crystal, symmetry, system, experimental value, method, remark, result
La3InGe, "Fmmm, #69", "Si-for-In substitution (Si_{In}), 1 out of 6", -, r²SCAN+SOC, -, density of states within about 0.4 eV of the Fermi energy 0.794 states/eV per atom
SrAu2Al2, P4/nmm, "(100) surface, 4.4 Å film", -, WC, doubtful: it includes the strain energy of another functional's geometry, γ_surf 1.12 J/m^2
Cs2HgSnTe4, "I-42m, #121", -, -, LDA, -, m_e* 0.34 m0
Sr2RuH6, Fm-3m, -, volume = 12.19 Å³/atom (diffraction), PET-OMAD-S (machine-learned potential), -, mean atomic volume 11.8 Å³ per atom
BaIn2As2, "P2/m, #10", "C-for-As substitution (C_{As}) (site 2 of 4), 1 out of 16", -, HSE06, -, theoretical largest eigenvalue gap in the neighborhood of the Fermi level 0.447 eV; theoretical energy gap between occupied and unoccupied states 0.000 eV
Nb4GaC3, "P6_3/mmc, #194", -, -, rev-vdW-DF2, -, density of states within about 0.4 eV of the Fermi energy 0.304 states/eV per atom
Y5PtTe4(110), "I4/mmm, #139", d_slab = 6.0 Å, -, PBEsol, -, γ_surf 0.52 J/m^2
Nb4Ir3Rh, "Pmmm, #47", "neutral B at an interstitial site (B_{i}), 32-atom supercell, elemental reference states", -, PET-OMAD-S (machine-learned potential), -, formation energy E_f 0.09 eV
In3GaP4(100), "I-42m, #121", d_slab = 14.4 Å, "In0.75Ga0.25P (P63mc): band gap = 1.6 eV (nanostructure, 10 K, photoluminescence assigned to band-to-band emission)", HSE06, -, theoretical E_g (direct) 1.887 eV
CdMg2Zn2O5, C2, -, -, LDA, doubtful: it includes the strain energy of another functional's geometry, energy relative to the composition-weighted average of CdZn4O5 and CdMg4O5 in their I-4 forms -5.225 meV per atom
PdSe2, "P2_1/c, #14", "Te-for-Se substitution (Te_{Se}), 3.12% Te substitution", -, r²SCAN+rVV10, -, a 4.190 Å; b lattice parameter 5.738 Å; cell parameter along the c axis 5.896 Å; average bond length at the dopant site (3 nearest neighbors) 2.573 Å; change in average atomic volume 0.738 %
Nb2O3(0001), "R-3, #148", d_slab = 9.6 Å, -, N12-SX, -, electron affinity (EA) 4.07 eV
TiNbW2N4, "Pmm2, #25", "neutral W vacancy (V_{W}) (site 1 of 2), supercell of 32 atoms", -, MS-PBEl, -, density of states within about 0.4 eV of the Fermi energy 0.298 states/eV per atom
IrB, "Cmcm, #63", "Co-for-Ir substitution (Co_{Ir}), 1 out of 16", -, PBEsol, -, substitution energy E_sub 0.42 eV
InGa6P7, "R3, #146", -, -, HSE06, -, theoretical largest eigenvalue gap in the neighborhood of the Fermi level 2.326 eV; theoretical energy gap between occupied and unoccupied states 2.326 eV
Sc2MoSi2, P4/mbm, "Nb substituting for Sc, 1 in 12", -, SevenNet-0 (machine-learned potential), -, substitution energy E_sub -0.03 eV